| formula | symmetry | case | theory | theoretical bandgap [eV] | lab value |
|---|---|---|---|---|---|
| In2Al2PSbAs2 | Cmm2 | - | HSE12 | 1.29 | - |
| Bi4Se3S5 | Cm | - | LDA | 0.87 | - |
| PbVO3Cl | Pnma | (001) slab, 7.1 Å film | HISS+SOC | 4.01 | bulk PbVO3Cl (Pnma): band gap 2.25 eV (powder, diffuse reflectance) |
| Ti2NbZn | I4/mmm | (100) slab, 3.9 Å film | HSE06 | 0.00 | - |
| BaSr3Mg2S4Br4 | Amm2 | - | DD-RSH-CAM | 4.30 | - |
| LiCdBO3 | P-1 | (001) slab, 16.5 Å film | HISS+SOC | 5.16 | - |
| BaFeTeO6 | P312 | (11-20) slab, 7.6 Å film | HISS | 0.40 | - |
| GeSi2 | Pmna | (001) slab, 11.0 Å film, hydrogen-capped | sX-LDA | 1.19 | - |
| ScPd4Au3 | I4/mmm | (100) slab, 10.2 Å film | r²SCAN | 0.00 | - |
| BaSeS | P2_1/m | - | LDA | 0.81 | - |
| RbPdF6 | R-3m | (11-20) slab, 11.6 Å film | HSE03 | 0.00 | - |
| NaO2 | Pa-3 | (110) slab, 7.7 Å film | r²SCAN+D4 | 1.01 | - |
| ZrTa4Co | P4/mmm | - | GAM | 0.00 | - |
| TiNb2Mo3 | P4/mmm | (101) slab, 12.0 Å film | HSE06 | 0.00 | - |
| MgCd3Cu6Si2 | P3m1 | - | HSE06 | 0.00 | - |
| IrCoCuAl | F-43m | - | HSE03 | 0.00 | - |
| Ti2PtSiGe | Pmc2_1 | - | HSE12s | 0.00 | - |
| ScPdCuSn | F-43m | (110) surface, 4.5 Å film | HSE06 | 0.00 | - |
| ZnPSeS2 | C2/m | - | HSE06+D3 | 2.85 | - |
| Ba2Mg2AsPH2 | P31m | - | DD-RSH-CAM | 2.65 | - |
| BaCaZnP2 | Cmc2_1 | (100) slab, 4.2 Å film | r²SCAN | 1.31 | - |
| Al3GaSb4O16 | C2 | - | HSE06 | 3.73 | - |
| Ni2CuSb | Fm-3m | (110) surface, 10.4 Å film | HSE12s+SOC | 0.00 | - |
| BaGeAs | P-6m2 | - | HSE06 | 0.00 | - |
| Cu2HgSnSeS3 | Cm | - | LDA | 0.00 | - |
| Ta7VCr2Mn2 | I4mm | - | PBEsol | 0.00 | - |
| Y6CoBr10 | P-1 | (010) slab, 8.0 Å film | HSE06 | 0.85 | - |
| VMoNi14 | Imm2 | - | HSE06 | 0.00 | - |
| Y3Pt2AuZn3 | P-62m | (10-10) slab, 6.3 Å film | r²SCAN | 0.00 | - |
| Sr2Ca2MgZn3 | Fmmm | - | HSE06 | 0.00 | - |
| Li4MgZnCd2As4 | I-42m | - | HSE06 | 1.32 | - |
| CaLu2O4 | Cmcm | - | mBEEF | 3.74 | - |